DFT results

When Cu2Cd2SSe3 (Cmmm) (on the lattice of Cu2Ge2SSe3) is calculated with HSE06, the density of states N(E) averaged over approximately EF ± 0.2 eV is 0.336 states/eV per atom.
We ran optPBE-vdW on Hg2CdSTe2 (I-4m2) and found that its modulus of rigidity (Hill average) is 10.22 GPa, its E_VRH is 28.10 GPa, its elastic stiffness c11 is 58.03 GPa, its elastic stiffness c12 is 23.01 GPa, its elastic stiffness c13 is 33.05 GPa and its elastic stiffness c33 is 44.62 GPa.
When ordered Hf1.5Ti0.5Pt3 (Amm2) (+1% equibiaxial strain in (001)) is calculated with r²SCAN, the distance from Ti to its farthest first-shell neighbor is 3.460 Å and the lattice strain perpendicular to the (001) planes is -0.772 %.
We ran r²SCAN+rVV10 on C10H24N2NiO6 (C2) (at 4 GPa) and found that its highest spin magnetic moment among all atomic sites is 1.673 μ_B.
When Sr2CaHf3O9 (Pm) is calculated with vdW-DF3-opt2, the conduction-band effective mass is 0.71 mₑ.
When Pt4Co4Ga (I4/mmm) is calculated with HSEsol, the atomic volume is 13.6 Å^3/atom.
When CaFeIrGe2 (I-4m2) (-0.75% equibiaxial strain in (100)) is calculated with MACE-MPA-0 (machine-learned potential), the energy relative to the unstrained structure is 1.154 meV/atom and the average in-plane stress (σxx + σyy)/2 (tensile > 0) is -1.419 GPa.
When NaMg2AlSeS3 (Cm) (+2% biaxial strain in the (010) plane) is calculated with HSE06, the unit-cell edge length a is 8.672 Å, the lattice parameter b is 8.391 Å, the unit-cell parameter c is 6.768 Å, the crystallographic density Dx is 2.369 g/cm^3, the average distance from each atom to its closest neighbor is 2.386 Å and the shortest bond length from Se to its first coordination sphere is 2.392 Å.
We ran r²SCAN+D3(BJ)-ATM on C4H6N4O3S2 (P-1) (at 1 GPa) (remark: doubtful) and found that its direction-averaged hole mass mh (harmonic mean) is 5.408 mₑ.
When Fe5CoPd2Ni2 (P4/mmm) (-2% biaxial strain in the (001) plane) is calculated with PET-OMat-S (machine-learned potential), the energy relative to the unstrained structure is 2.391 meV/atom and the average in-plane stress (σxx + σyy)/2 (tensile > 0) is -2.315 GPa.
Experiment gives Zr2Si (I4/mcm) a volume of 19.39 Å³/atom (diffraction). We ran GGA-PBEsol on Zr2Si (I4/mmm) and found that its atomic volume is 19.0 Å^3/atom.
When Co3Ir (Immm) is calculated with TM, the density of states N(E) averaged over approximately EF ± 0.2 eV is 1.118 states/eV per atom, the Fermi velocity averaged over the Fermi surface is 3.126 10⁵ m/s, the degree of spin polarisation around EF is -62.35 % and the highest spin magnetic moment among all atomic sites is 1.970 μ_B.
We ran r²SCAN on In2Al4N5P (P3m1) and found that its crystallographic density Dx is 4.507 g/cm^3, its average distance from each atom to its closest neighbor is 1.952 Å, its unit-cell edge length a is 3.356 Å, its unit-cell parameter c is 16.57 Å and its average of the 4 shortest interatomic distances from the P site is 2.308 Å.
Experiment gives unstrained Pd (Fm-3m) a band gap of 0 eV (a metal, no gap). When palladium (Fm-3m) (-0.75% equibiaxial strain in (111)) is calculated with r²SCAN, the computed band-gap energy is 0.00 eV.
When TiMo2NbTe8 (Pmm2) is calculated with BEEF-vdW, the computed band-gap energy is 0.00 eV.
We ran HSE06 on CsTaCl3 (P63/mmc) (remark: doubtful: it includes the strain energy of another functional's geometry) and found that its formation energy is -1.29 eV/atom.